Computed values

YTe3 (Cmcm, #63) was studied in BEEF-vdW, where its volume per atom equals 31.4 A^3/atom.
Within HSE06+D3, FeB-type LaSi is found to have a volume per atom of 24.3 A^3/atom. Experimentally, LaSi (Pnma) has a volume of 25.16 Å³/atom (diffraction).